Computed values

1. TaNiAl2 (I-4m2), -4.5% strain along the [001] axis, no transverse cell relaxation: SCAN computed band gap 0.00 eV
2. AlB5N5P (Cm): DFT (LDA) computed band gap 0.00 eV
3. ordered In0.5Ga0.5Sb (P3m1), (0001)-plane biaxial strain: +2%, cell clamped out of plane: DFT-PBE computed band gap 0.00 eV; vs observed: unstrained In0.5Ga0.5Sb (alloy, F-43m): band gap = 0.34 eV
4. CoAs (Pnma): DFT-PBEsol computed band gap 0.00 eV; vs observed: band gap = 0 eV (a metal, no gap)
5. rock-salt InN (Fm-3m): DFT-PBE (remark: doubtful: so small a gap may close between the k-points) computed band gap 0.02 eV; vs observed: InN (phase not stated): band gap = 0.7 eV (approximate, revised value)
6. ordered In0.5Al0.5N (P3m1), uniaxial [0001] strain of +0.5%: HSE06@PBE computed band gap 2.01 eV; vs observed: In0.5Al0.5N (alloy, wurtzite, P63mc): optical gap = 2.56 eV (film, sputtered on sapphire, degenerate n-type 10^20-10^21 cm-3, Burstein-Moss shifted)
7. C (Fd-3m): GW (G0W0@PBE) computed band gap 5.55 eV; vs observed: band gap = 5.47 eV (diamond)
8. In4NPAs2 (Pm), -2.4% uniaxial strain along [010]: PBEsol+D3 computed band gap 0.00 eV
9. Na2SrCdSb2 (Pmc21): DFT (LDA) (remark: doubtful: the gap is so narrow that the bands may be crossed or inverted) computed band gap 0.14 eV
10. BaSrIrO4 (I4mm), biaxial ε∥ = -3%, (001) plane: DFT-PBEsol computed band gap 0.00 eV
11. ordered PbHg0.5Zn0.5S2 (Cm): DFT-PBEsol computed band gap 0.59 eV
12. ScPb2NbO6 (Amm2): LAK computed band gap 3.17 eV; vs observed: ScPb2NbO6 (alloy, Pm-3m): band gap = 3.2 eV (optical absorption edge)
13. La4Zr3O12 (R-3), biaxial ε∥ = +1.6%, (10-10) plane: DFT-PBE computed band gap 3.95 eV
14. BaLaPd4As4 (C2/m): DFT-PBEsol computed band gap 0.00 eV
15. HCoO2 (Pmn21), fixed HFeO2 cell: HSE03 computed band gap 2.27 eV
16. ordered Mg0.75Cd0.25O (Pm-3m): GW (G0W0@PBE) computed band gap 2.68 eV